LuMnSi2 (space group C2/m) | r²SCAN | volume 16.6 Å³/atom
Ti$_{2}$Fe$_{4}$SnSi (titanium iron tin silicide) (space group P4/mmm, no. 123), (112) surface plane | r²SCAN | work function 4.57 eV
PaCuSi (protactinium copper silicide) (space group P6$_{3}$/mmc, no. 194) | r²SCAN | shear modulus 87 GPa | Young's modulus 216 GPa
GaAl$_{3}$P$_{4}$ (gallium aluminum phosphide) (space group Pmn2$_{1}$, no. 31) | HSE06 | calculated band gap 2.32 eV
Cs7GeAs7S15 (space group P1), neutral As vacancy, As-rich | r2SCAN+rVV10 | defect formation energy 0.99 eV
Pt$_{3}$Cu$_{6}$Ge (platinum copper germanide) (space group Cmmm, no. 65) | HSE06 | calculated band gap 0.00 eV
MgSO$_{4}$ (space group I$\bar{4}$, no. 82) | HSEsol | volume 17.5 Å³/atom; vs experiment: MgSO4 (Pnma): volume 11.35 Å³/atom (293 K, diffraction)
Ge7As5 (space group C2/m) | HSE06 | calculated band gap 1.76 eV
LiGeSeS (space group P$\bar{1}$, no. 2) | r2SCAN+D4 | bulk modulus 25 GPa
BaCaFe$_{2}$O$_{5}$ (barium calcium iron oxide) (space group P4/mmm, no. 123) | r2SCAN+U | volume 12.7 Å³/atom
Be$_{2}$GeSiN$_{4}$ (space group I$\bar{4}$2m, no. 121) | r²SCAN | net moment 0.00 μB/atom
MoNi$_{14}$Si (molybdenum nickel silicide) (space group Pmmm, no. 47) | r²SCAN | largest atomic moment 0.86 μB | magnetisation 0.44 T | size of the spin polarisation at Fermi level 66 % | lead of parallel spins over the best other order 5.4 meV per magnetic atom